{"formula": "ordered Sn0.5Ge0.1Si0.4", "sg": "No. 160", "xc": "PET-MAD-S 1.6 (machine-learned potential)", "volume [Å³ per atom]": 27.5}
{"formula": "ordered In0.5Ga0.5Sb", "sg": "No. 156", "xc": "PBEsol", "remark": "doubtful", "elastic constant C44 [GPa]": 19.98, "Poisson's ratio (Hill average)": 0.292, "Vickers hardness (empirical estimate) [GPa]": 3.439, "longitudinal speed of sound in a polycrystal [km/s]": 3.700, "transverse speed of sound in a polycrystal [km/s]": 2.005, "elastic Debye temperature [K]": 211.2}
{"formula": "WSTe", "sg": "P-6m2", "case": "+2.4% biaxial strain in the (0001) plane, other dimensions held", "xc": "PET-MAD-S 1.6+D3(BJ) (machine-learned potential)", "lowest optical phonon at the zone centre (negative if imaginary) [cm⁻¹]": 18.15}
{"formula": "Y2ScInN4", "sg": "Pmmm", "case": "+4.5% shear strain between [100] and [010]", "xc": "r2SCANh", "calculated smallest direct gap [eV]": 1.591}
{"formula": "CaMg2As2", "sg": "P-3m1", "xc": "PBEsol", "volume [Å³ per atom]": 22.9, "experimental value": "volume = 23.26 Å³/atom (diffraction)"}
{"formula": "Na2HCl", "sg": "No. 166", "case": "biaxially strained by +0.5% in the (10-10) plane", "xc": "PBE", "lattice constant a [Å]": 3.769, "lattice constant c [Å]": 18.60, "density [g/cm³]": 1.787, "mean distance to the nearest neighbour [Å]": 2.614, "shortest distance from Na to its first shell of neighbours [Å]": 2.560, "longest distance from Na to its first shell of neighbours [Å]": 2.781}
{"formula": "NaLiSe2", "sg": "P-6m2", "xc": "PET-OMat-S (machine-learned potential)", "formation energy [eV per atom]": -0.84}
{"formula": "zirconium chromium nitride (ZrCr4N5)", "sg": "No. 166", "xc": "MACE-MPA-0 (machine-learned potential)", "elastic constant C44 [GPa]": 102.7, "Poisson's ratio (Hill average)": 0.309, "longitudinal speed of sound in a polycrystal [km/s]": 6.772, "transverse speed of sound in a polycrystal [km/s]": 3.563, "elastic Debye temperature [K]": 561.0}
{"formula": "L12 Mg3Sn", "xc": "r2SCAN", "density of states within about 0.2 eV of the Fermi level [states/eV per atom]": 0.365}
{"formula": "InBP2", "sg": "No. 115", "xc": "PBEsol", "lowest optical phonon at the zone centre (negative if imaginary) [cm⁻¹]": 114.7}
{"formula": "Y-Nb-Pt-Zn compound YNbPtZn", "sg": "No. 6", "case": "biaxially strained by -0.5% in the (001) plane", "xc": "PBE", "density of states within about 0.2 eV of the Fermi level [states/eV per atom]": 0.912, "mean Fermi velocity [10⁵ m/s]": 2.408, "energy relative to the unstrained cell [meV/atom]": 0.484, "mean in-plane stress, positive in tension [GPa]": -0.676}
{"formula": "As2YB3N6", "sg": "No. 156", "case": "P = 8 GPa", "xc": "PBE+D3(BJ)", "volume [Å³ per atom]": 10.3}
{"formula": "iron gallium phosphide (Fe2GaP)", "sg": "No. 4", "xc": "MACE-MPA-0 (machine-learned potential)", "shear modulus (Hill average) [GPa]": 74.44, "Young's modulus (Hill average) [GPa]": 190.5, "Poisson's ratio (Hill average)": 0.279, "longitudinal speed of sound in a polycrystal [km/s]": 5.645, "transverse speed of sound in a polycrystal [km/s]": 3.124, "elastic Debye temperature [K]": 458.3}
{"formula": "Gd-Fe-Sn compound Gd12Fe6Sn", "sg": "No. 204", "xc": "PBE+U", "lattice constant a [Å]": 9.892}
{"formula": "ordered Sn0.5Si0.5O2", "sg": "No. 216", "case": "P = 2 GPa", "xc": "r2SCAN0", "calculated smallest direct gap [eV]": 6.255}
{"formula": "Zr6CP5", "sg": "No. 12", "xc": "SevenNet-l3i5 (machine-learned potential)", "remark": "without LO-TO splitting", "highest zone-center phonon frequency [cm⁻¹]": 514}
{"formula": "YCd3", "sg": "Fm-3m", "case": "at 1 GPa", "xc": "r2SCAN+rVV10", "volume [Å³ per atom]": 22.0, "experimental value": "YCd3 (Fm-3m) at ambient pressure: volume = 25.45 Å³/atom (diffraction)"}
{"formula": "potassium lithium niobium selenide (KLiNb2Se4)", "sg": "No. 164", "xc": "LDA", "hole mass (harmonic mean over directions) [m_e]": 0.598}
{"formula": "WCrS2Se2", "sg": "No. 156", "xc": "PBE+D3(BJ)", "remark": "without LO-TO splitting", "highest zone-center phonon frequency [cm⁻¹]": 457}
{"formula": "calcium thallium silicide (CaTl2Si2)", "sg": "No. 99", "case": "biaxially strained by +1% in the (110) plane", "xc": "PBE", "volume [Å³ per atom]": 30.4}
{"formula": "Sc3RhCo2Sn3", "sg": "P-62m", "xc": "PBE", "calculated gap between filled and empty bands at the mesh's k-points, which can be wider than the band gap (0 if under 0.1 eV) [eV]": 0.00}
{"formula": "ordered AlP0.2As0.8", "sg": "No. 160", "xc": "GFN1-xTB (tight binding)", "elastic constant C44 [GPa]": 25.26, "Poisson's ratio (Hill average)": 0.310, "Vickers hardness (empirical estimate) [GPa]": 4.448, "longitudinal speed of sound in a polycrystal [km/s]": 5.465, "transverse speed of sound in a polycrystal [km/s]": 2.868, "elastic Debye temperature [K]": 343.0}
{"formula": "lanthanum aluminum selenide (LaAlSe3)", "sg": "No. 167", "xc": "AM05", "remark": "doubtful: it includes the strain energy of another functional's geometry", "formation energy [eV per atom]": -1.36}
{"formula": "In2Al2AsPSb2", "sg": "No. 25", "case": "-1.5% axial strain in the [100] direction", "xc": "PBE", "energy relative to the unstrained cell [meV/atom]": 1.605, "uniaxial stress, positive in tension [GPa]": -1.145}
{"formula": "ordered In0.75Ga0.25P", "sg": "No. 8", "case": "lattice fixed to that of In3GaAs4", "xc": "PET-OMat-S (machine-learned potential)", "lowest optical phonon at the zone centre (negative if imaginary) [cm⁻¹]": 59.47}
{"formula": "PbBi5", "sg": "P-62m", "case": "at 3 GPa", "xc": "PBEsol", "lattice constant a [Å]": 6.008, "lattice constant c [Å]": 5.512, "density [g/cm³]": 12.07, "mean distance to the nearest neighbour [Å]": 3.405, "shortest distance from Pb to its first shell of neighbours [Å]": 3.411, "longest distance from Pb to its first shell of neighbours [Å]": 3.469}
{"formula": "hafnium vanadium silicide (HfV2Si3)", "sg": "No. 65", "xc": "LAK", "density of states within about 0.2 eV of the Fermi level [states/eV per atom]": 0.533}
{"formula": "2H-AgGaO2", "case": "biaxially strained by -2.4% in the (0001) plane", "xc": "PET-MAD-S 1.6+D3(BJ) (machine-learned potential)", "volume [Å³ per atom]": 11.4, "experimental value": "unstrained AgGaO2 (Pna21): volume = 13.59 Å³/atom (293 K, diffraction)"}
{"formula": "tin antimonide (SnSb)", "sg": "No. 53", "xc": "PBEsol", "longest distance from Sn to its first shell of neighbours [Å]": 3.131}
{"formula": "zirconium tantalum tin selenide (ZrTaSnSe6)", "sg": "No. 156", "case": "+0.5% axial strain in the [11-20] direction", "xc": "r2SCAN+D3(BJ)", "density of states within about 0.2 eV of the Fermi level [states/eV per atom]": 0.293, "energy relative to the unstrained cell [meV/atom]": 0.204, "uniaxial stress, positive in tension [GPa]": 0.547}
{"formula": "Ti-Nb-Co compound TiNbCo4", "sg": "No. 216", "xc": "PBEsol", "remark": "doubtful", "net magnetic moment [μB per atom]": 0.07}
{"formula": "GeSe", "case": "sheet, +0.8% uniaxial strain along a shortest lattice vector", "xc": "PBEsol", "lattice constant a [Å]": 3.970, "lattice constant b [Å]": 4.035, "mean distance to the nearest neighbour [Å]": 2.506, "height between the outermost atoms [Å]": 2.652, "shortest distance from Ge to its first shell of neighbours [Å]": 2.506, "longest distance from Ge to its first shell of neighbours [Å]": 3.001}